SrAgF4 in I41/a | HSE06 | calculated minimum direct band gap 3.13 eV
Li3V(PO4)2 in P-1 | HSE06 | calculated minimum direct band gap 3.45 eV
BaMnF6 in #225 | r²SCAN+U | calculated minimum direct band gap 4.16 eV
La2Cd2AsPO2 in #99 | HSE06 | calculated minimum direct band gap 1.97 eV | calculated Eg (with SOC) 1.90 eV
KAs2Se4 in #2 | HSE06 | calculated minimum direct band gap 2.15 eV | calculated Eg (with SOC) 1.76 eV
C22H16F6N4O8S2U in P-1 | r²SCAN+rVV10 | calculated minimum direct band gap 2.03 eV | calculated Eg (with SOC) 1.83 eV
CsRb2Cl3 in Immm | r²SCAN+rVV10 | calculated minimum direct band gap 5.45 eV
NpP2O6F2 in #12 | HSE06 | calculated minimum direct band gap 3.75 eV
(NO)(SO3Cl) in P21/c | r²SCAN+rVV10 | calculated minimum direct band gap 2.22 eV
α-osmium tetraphosphide | r²SCAN | calculated minimum direct band gap 1.20 eV | calculated Eg (with SOC) 0.82 eV [experiment: band gap 0.4 eV (r, CdP4 type, powder, 300 to 500 K, thermal gap, twice the resistivity activation energy, resistivity vs temperature); OsP4 (h, triclinic, P-1): band gap 0.6 eV (powder, 450 to 500 K, thermal gap, twice the resistivity activation energy, resistivity vs temperature)]
RbLi2Cd2F7 in #139 | HSE06 | calculated minimum direct band gap 7.02 eV | calculated Eg (with SOC) 5.43 eV
K4Ta2O7 in #12 | HSE06 | calculated minimum direct band gap 5.33 eV | calculated Eg (with SOC) 5.33 eV | calculated smallest same-k valence-to-conduction gap with SOC 5.33 eV
Li3Ag5F8 in #166 | HSE06 | calculated minimum direct band gap 1.39 eV | calculated Eg (with SOC) 1.34 eV | calculated smallest same-k valence-to-conduction gap with SOC 1.34 eV
KEuPSe4 in #62 | HSE06 | calculated minimum direct band gap 1.60 eV [experiment: KEuPSe4 (P21/m): band gap 1.88 eV]
C28H24Co2N6O12 in #2 | HSE06 | calculated minimum direct band gap 3.67 eV
CsTiON in #29 | HSE06 | calculated minimum direct band gap 3.71 eV | calculated Eg (with SOC) 3.60 eV
TiGeSe4 in Cmc21 | HSE06 | calculated minimum direct band gap 1.02 eV | calculated Eg (with SOC) 0.92 eV
C8H8Br2CoN4 in I4122 | HSE06 | calculated minimum direct band gap 3.63 eV
cadmium metagermanate ilmenite | HSE06 | calculated minimum direct band gap 3.52 eV | calculated Eg (with SOC) 3.36 eV
C2H6N3O4PS in #9 | HSE06 | calculated minimum direct band gap 4.94 eV | calculated Eg (with SOC) 4.92 eV
KHgRuBr6 in P312 | HSE06 | calculated minimum direct band gap 1.67 eV
Sr2ErRuO6 in #14 | HSE06 (remark: 4f levels left out) | calculated minimum direct band gap 2.52 eV
C12H10Cl2HgN4 in #2 | HSE06 | calculated minimum direct band gap 4.31 eV | calculated Eg (with SOC) 4.24 eV | calculated smallest same-k valence-to-conduction gap with SOC 4.30 eV
TlTiO(PO4) in Pnna | HSE06 | calculated minimum direct band gap 3.58 eV | calculated Eg (with SOC) 3.56 eV | calculated smallest same-k valence-to-conduction gap with SOC 3.56 eV